Calculated properties

GaAl₃N₃As (P3m1) was studied in PBEsol, where its DOS near E_F (about ±0.2 eV) equals 0.152 states/eV per atom.
Within LDA, YCo₂P₂ (yttrium cobalt phosphide) (I4/mmm) is found to have a second-order elastic constant C13 of 117.3 GPa, a second-order elastic constant C33 of 289.9 GPa, a second-order elastic constant C44 of 131.4 GPa, a largest atomic spin magnetic moment of 0.496 μB, a MAE per atom (> 0 for easy axis) of 0.048 meV/atom and a uniaxial magnetocrystalline anisotropy constant K_u (positive for easy axis) of 0.596 MJ/m³.
Mg₃NbO₄ (magnesium niobium oxide) (Cmmm) was studied in r2SCAN, where its θ_D from the mean sound velocity equals 758.4 K.
Within r2SCAN+SOC, CrSi (chromium silicide) (Pm-3m) is found to have a total magnetic moment per atom of 0.94 μB/atom.
Sc₄AuAg₂Al intermetallic (R-3m) was studied in HSE06, where its mean atomic volume equals 19.9 Å³ per atom.
Within GLLB-SC, CuGaTeS (Cc) ((001)-plane biaxial strain: +1%) is found to have a calculated band gap of 1.39 eV.
Within HSE06, SrCu₂O₃ (strontium copper oxide) (Pmmn) (at p = 5 GPa) is found to have a calculated band gap of 0.00 eV.
Measurements on CuAlS2 (I-42d) find a volume of 18.38 Å³/atom (diffraction). chalcopyrite CuAlS₂ was studied in PET-MAD-S 1.6+D3(BJ) (machine-learned potential), where its mean atomic volume equals 18.1 Å³ per atom.
Within LDA, an atomically thin sheet of CdCl₂ (cadmium chloride) is found to have an IP of 8.20 eV.
BaSrTi₂O₆ (barium strontium titanium oxide) (P4/mmm) (biaxially strained by +1.6% in the (001) plane, cell otherwise fixed) was studied in PBEsol, where its energy relative to the unstrained structure equals 7.611 meV/atom and its half-trace of the in-plane stress tensor (compression negative) equals 6.392 GPa.
Within HSE06, PbZn₂SnS₄ (lead zinc tin sulfide) (Pmmm) (lattice fixed to that of PbCd₂SnS₄) is found to have a calculated band gap of 0.00 eV.
Mn₂CuAl₅ intermetallic (Amm2) was studied in LDA (remark: doubtful: it includes the strain energy of another functional's geometry), where its ΔH_f equals -0.16 eV per atom.